Calculated properties

At the r²SCAN level, Mo2Mn4Zn3Ga2Al2B2 (Cmmm) shows a shear modulus of elasticity of 79 GPa and an elastic modulus of 193 GPa.

At the r²SCAN level, the (210) surface of Co2ZrGe (Fm-3m) shows a vacuum work function of 3.8 eV.

At the r²SCAN level, TaRh3Ge (Cmmm) shows a mass per unit volume of 12.76 g/cm³, an E_coh per atom of 6.13 eV per atom and a DOS at E_F of 0.389 per eV per atom.

At the r2SCAN+DMFT at 600 K with a fixed double counting level, Ti4Cr2SiC5 (P63/mmc) (double counting: fixed, bands: r2scan, kelvin: 600) shows a DMFT magnetic-ion character of the band-edge states (lesser of the two edge values, 0 if there is no gap or a broad band defines it) of 0.00 %.

At the r2SCAN+U level, NaNi3O12Sr6 (C2) shows a mean atomic volume of 13 Å3/atom.

Experimentally, In2Se3 (R3m) has a volume of 27.25 Å³/atom (diffraction). At the r2SCAN+rVV10 level, alpha-In2Se3 (R3m) shows a mean atomic volume of 30 Å3/atom.

According to r2SCAN+rVV10, DyAl2PBr6 (Cm) has a mass per unit volume of 4.30 g/cm³ and a ΔE vs. competing phases of 44 meV/atom.

At the r²SCAN level, CuF7SrZn (Imma) shows a total magnetic moment per atom of 0.0 μB/atom.

At the r²SCAN level, F13K5Ti2 (Cm) shows a shear modulus of elasticity of 8 GPa and an elastic modulus of 21 GPa.

At the r²SCAN level, AlFeN4ScV (Pc) shows a mean atomic volume of 10 Å3/atom.

At the r²SCAN level, O2ScSr (P2_1/m) shows a mass per unit volume of 3.45 g/cm³, a ΔE vs. competing phases of 45 meV/atom, an E_coh per atom of 6.02 eV per atom and a DOS at E_F of 0.17 per eV per atom.

According to HSE06, MnFeF6 (C2/c) has an average altermagnetic spin splitting (HSE06) of 0.107 eV.

According to r²SCAN, O6RuSr2Yb (P2_1/c) has a total magnetic moment per atom of 0.0 μB/atom.

At the r2SCAN+U+rVV10 level, Cl9Mn2NSr4 (I-42m) shows a bulk elastic modulus of 43 GPa.

At the r²SCAN level, ZrNiCu2 (P4/mmm) shows an enthalpy of formation of 0.0 eV per atom.

According to r²SCAN, CIn2Ti (P4/nmm) has a mean atomic volume of 18 Å3/atom.

At the r²SCAN level, Cd2Cu2O5 (C2/c) shows a total magnetic moment per atom of 0.0 μB/atom.

At the r2SCAN+U level, CoTiO4 (I41md) shows a bulk elastic modulus of 238 GPa.

According to r²SCAN, N4NiWZr (P2/c) has a mass per unit volume of 7.60 g/cm³ and an E_coh per atom of 6.04 eV per atom.

At the HSE06 level, Cs4GeH4N2O3 (P2_1/c) shows a calculated electronic band gap of 3.8 eV.

According to r²SCAN, AgNbO4 (P2_1/c) has a mean atomic volume of 12 Å3/atom.

According to r²SCAN, MnNi8V3 (Fmmm) has a shear modulus of elasticity of 92 GPa and an elastic modulus of 240 GPa.

According to r²SCAN, B4V3 (Immm) has a shear modulus of elasticity of 249 GPa and an elastic modulus of 583 GPa.

According to PET-MAD, harmonic, on a structure that the potential relaxed and DFT didn't, Mg2Se4W (Cm) has a minimum optical mode frequency at Γ from a machine-learning force field (MLFF, imaginary modes negative) of 6 cm-1, a maximum phonon frequency at Γ from a machine-learned interatomic potential (no NAC) of 316 cm-1, a MLIP-predicted frequency of the softest cell-doubling mode (negative for an unstable mode) of 3 cm-1, a most negative phonon frequency (MLIP, 0 if no imaginary modes) of 0 cm-1, a maximum phonon frequency (machine-learning potential) of 329 cm-1 and a MLIP-predicted mean phonon wavenumber of 171 cm-1.

According to r²SCAN, Co3MoN4 (R3m) has a mean atomic volume of 9 Å3/atom.

According to r²SCAN, FeGa2Mn (P4/mmm) has a mass per unit volume of 7.72 g/cm³, a ΔE vs. competing phases of 25 meV/atom, an E_coh per atom of 3.55 eV per atom and a DOS at E_F of 0.35 per eV per atom.

According to r²SCAN, ZrFe2Cu (R3m) has a mass per unit volume of 7.81 g/cm³, a ΔE vs. competing phases of 32 meV/atom, an E_coh per atom of 4.87 eV per atom and a DOS at E_F of 0.58 per eV per atom.

According to r2SCAN+DMFT at 600 K with a fixed double counting, paramagnetic, Co4LaNi (P-6m2) (double counting: fixed, bands: r2scan, kelvin: 600) has a paramagnetic DMFT band gap of 0.0 eV, a largest screened local moment along one axis from paramagnetic DMFT of 0.60 μB and a largest equal-time local moment ⟨m_z²⟩^(1/2) from dynamical mean-field theory (DMFT) of 1.53 μB.

At the r²SCAN level, BaN4Ti3 (P4/nmm) shows a mass per unit volume of 5.37 g/cm³, a ΔE vs. competing phases of 139 meV/atom, an E_coh per atom of 6.00 eV per atom and a DOS at E_F of 0.37 per eV per atom.

According to r2SCAN+U+rVV10, CoO7Ta2 (C2/c) has a calculated direct band gap of 1.09 eV.

According to r²SCAN, CsIn2 (Pm-3m) has a mass per unit volume of 4.43 g/cm³, a ΔE vs. competing phases of 55 meV/atom, an E_coh per atom of 2.07 eV per atom and a DOS at E_F of 0.33 per eV per atom.

At the r²SCAN level, Mo7Si3 (P2/m) shows an enthalpy of formation of -0.2 eV per atom.